Calculated properties

[PBEsol] ordered Hf0.75Zr0.25O2 [P1, triclinic]: volume = 11.1 Å³ per atom
[LDA] vacancy-ordered double perovskite Rb2TiCl6 [Fm-3m], (111) surface, 5.9 Å film: ionization potential = 6.97 eV
[SevenNet-0 (machine-learned potential)] Sr2PbBaHF7 [Pm]: formation energy = -3.11 eV per atom
[HSE06@PBE] (11-20)-oriented MgHgZn2S4 surface [P3m1, trigonal], 5.9 Å film: theoretical band gap = 3.23 eV
[PET-OMat-S (machine-learned potential)] ordered Sn0.25Ge0.375Si0.375 [P1, triclinic], neutral point defect V_Si (site 3 of 3), 32-atom cell, from the pure elements: formation energy = 1.66 eV
[PBEsol] CSi7 [Pmm2, orthorhombic], point defect In_C, 1 in 4: substitution energy = 0.20 eV
[PBEsol] AlBP2, point defect Si_Al in a sheet, 1 in 8: ionization potential = 3.87 eV
[PW91] AlN, film, in (110) orientation,, about 11 Å thick, with B for the outermost Al: electron affinity = 5.25 eV
[PBEsol] NaNO2 [Imm2]: volume = 13.3 Å³ per atom [experiment: volume 13.83 Å³/atom (diffraction)]
[PBE] ordered SnSe0.5S1.5 [R-3m, rhombohedral], point defect As_S, 1 in 12: net spin moment of the cell = 1.002 μB, largest spin moment on one atom = 0.230 μB
[PBE] SnGeSi2O8 [C2, monoclinic]: formation energy = -2.10 eV per atom
[PBE] MgSnZn4O6 [Cm, monoclinic]: formation energy = -1.52 eV per atom